Simulation summary

Crystal, Functional, Remark, Highest Γ-point phonon frequency [cm⁻¹], measured
scheelite-type MoCaO4, r2SCAN meta-GGA, without LO-TO splitting, 895, highest zone-centre phonon = 879 cm⁻¹ (spontaneous Raman)